Computed values

- In2GaN3 (space group Immm): GGA-PBEsol (remark: without LO-TO splitting) highest phonon wavenumber at q = 0 (without LO–TO splitting) 538 cm^-1
- Cs2RbI3 (space group P-3m1): GGA-PBE hole effective mass (harmonic mean over directions) 1.036 mₑ, ΔE_mix vs. Pm-3m CsI and Pm-3m RbI 3.996 meV/atom
- Nb (space group Im-3m), at 4 GPa: PET-OMAD-S (machine-learned potential) bulk modulus K 161 GPa [observed: Nb (bcc, Im-3m) at ambient pressure: bulk modulus 169 GPa]
- ZrHf2C3 (space group Immm): GGA-PBEsol electronic density of states near the Fermi level (within about 0.2 eV) 0.146 states/eV per atom, isotropic shear modulus μ (Hill approximation) 183.8 GPa, VRH-averaged elastic modulus E 442.4 GPa, Poisson's ratio (Hill) 0.203, longitudinal sound velocity vl (polycrystalline) 6.755 km s⁻¹, polycrystalline transverse sound velocity 4.122 km s⁻¹
- SrMgO2 (space group P4/mmm): PBE+D3(BJ) bulk modulus K 109 GPa
- La3CdHg2 (space group P-3m1): GGA-PBEsol electronic density of states near the Fermi level (within about 0.4 eV) 1.094 states/eV per atom, ΔE_mix vs. Pm-3m LaCd and Pm-3m LaHg 1.249 meV/atom
- LiMg2P2 (space group I4/mmm): MACE-MPA-0 (machine-learned potential) (remark: doubtful: the cell is unstable against strain in DFT) elastic stiffness c11 98.11 GPa, elastic stiffness c12 33.94 GPa, elastic stiffness c13 45.90 GPa, elastic stiffness c33 116.7 GPa, elastic stiffness c44 -13.00 GPa
- rock-salt YS, (001)-plane biaxial strain: -0.8%: rev-vdW-DF2 V/N 21 Å³ per atom [observed: unstrained YS (Fm-3m): volume 20.65 Å³/atom (diffraction)]
- L10 TiGa (space group P4/mmm): PW91 V/N 16 Å³ per atom
- cubic CdSe (space group F-43m), (001)-plane biaxial strain: -1%: GGA-PBE average electron effective mass 0.06 mₑ [observed: CdSe (F-43m): electron mass 0.119 m_e (film, doped, 10.5 nm, 4.2 K, cyclotron resonance)]
- InAl2N3 (space group P3m1): r²SCAN V/N 12 Å³ per atom
- B2 ScCd (space group Pm-3m): PET-OMAD-S (machine-learned potential) (remark: without LO-TO splitting) highest phonon wavenumber at q = 0 (without LO–TO splitting) 175 cm^-1
- zinc-blende BN, +2.4% axial strain along [110] at fixed cross-section: TPSS average electron effective mass 0.38 mₑ
- CaCP2 (space group R-3m): DFT-LDA elastic stiffness c44 -2.94 GPa
- LaRh2Si2 (space group I4/mmm): PET-OMAD-S (machine-learned potential) elastic stiffness c44 92.77 GPa, Poisson's ratio (Hill) 0.260, longitudinal sound velocity vl (polycrystalline) 5.457 km s⁻¹, polycrystalline transverse sound velocity 3.108 km s⁻¹, ΘD (elastic) 399.0 K [observed: Debye temperature 330 K]
- antifluorite Mg2C: LDA (VWN) calculated band gap 0.8 eV
- B2 PdCu (space group Pm-3m): DFT-LDA V/N 13 Å³ per atom [observed: volume 13.34 Å³/atom (diffraction)]
- zinc-blende BP (space group F-43m), -1% uniaxial strain along [111]: GW (G0W0 from PBE) calculated lowest direct band-gap energy E_dir 4.211 eV [observed: BP (F-43m): smallest direct gap 4.25 eV (film, photo- and electroreflectance)]
- AlSb (space group F-43m), at 2 GPa: GLLB-SC calculated lowest direct band-gap energy E_dir 2.880 eV [observed: AlSb (F-43m) at ambient pressure: smallest direct gap 2.3 eV (300 K)]
- Li2PdH2 (space group I4/mmm): GGA-PBE formation energy -0.4 eV/atom
- ZrNiGe half-Heusler: GGA-PBEsol average electron effective mass 0.64 mₑ
- TiMoC (space group P3m1): PET-OMat-S (machine-learned potential) formation energy -0.5 eV/atom
- TaGa3 (space group I4/mmm): GGA-PBE electronic density of states near the Fermi level (within about 0.2 eV) 0.220 states/eV per atom, Fermi-surface average of vF 3.734 10⁵ m/s
- GaAl2NP2 (space group P3m1), -1.5% biaxial strain in the (0001) plane: r²SCAN perpendicular strain ε⊥ along the (0001) normal 0.692 %
- TaAl2 (space group P6/mmm): PET-OMAD-S (machine-learned potential) bulk modulus K 138 GPa
- Cu3Sc2GaO6 (space group C2/m): DFT-LDA (remark: doubtful: it includes the strain energy of another functional's geometry) formation energy -2.3 eV/atom
- rhombohedral Al4C3 (space group R-3m): GGA-PBEsol elastic stiffness c13 54.48 GPa, elastic stiffness c33 371.2 GPa, elastic stiffness c44 105.3 GPa, Poisson's ratio (Hill) 0.220, longitudinal sound velocity vl (polycrystalline) 10.34 km s⁻¹, polycrystalline transverse sound velocity 6.198 km s⁻¹
- SnGe (space group F-43m), (001)-plane biaxial strain: +1.5%: r²SCAN electronic density of states near the Fermi level (within about 0.2 eV) 0.019 states/eV per atom, E_strain 3.382 meV/atom, mean in-plane normal stress in the tension-positive convention 1.326 GPa
- ScGaPAs (space group R3m), with the lattice vectors of InGaPAs: PET-OMAD-S (machine-learned potential) elastic stiffness c44 4.39 GPa, Poisson's ratio (Hill) 0.421
- antifluorite Li2Se, uniaxial [001] strain of +1.6%: PET-OMAD-S (machine-learned potential) V/N 18 Å³ per atom [observed: unstrained Li2Se (Fm-3m): volume 18.05 Å³/atom (diffraction)]
- rock-salt MgS (space group Fm-3m): GGA-PBE bulk modulus K 74 GPa [observed: bulk modulus 78.9 GPa (powder, high-pressure equation of state)]
- CaCN2 (space group R-3m): GGA-PBEsol V/N 14 Å³ per atom [observed: volume 14.54 Å³/atom (diffraction)]